First-principles data

According to r2SCAN, Mn2Ga5 in P4/mbm, no. 127 has a DOS near EF (about ±0.4 eV) of 0.368 states/eV per atom, a spin polarization near the Fermi level of 9.79 % and a maximum site-projected spin moment of 2.943 μ_B. As measured, it has an ordered moment of 1.777 μB (for Mn, neutron diffraction).

At the r2SCAN level, Co2PtCu2 in C2/m, no. 12 (remark: doubtful: the cell's symmetry or starting geometry may have kept it from a lower structure) shows a DOS near EF (about ±0.4 eV) of 0.763 states/eV per atom, a spin polarization near the Fermi level of -57.98 % and a maximum site-projected spin moment of 1.993 μ_B.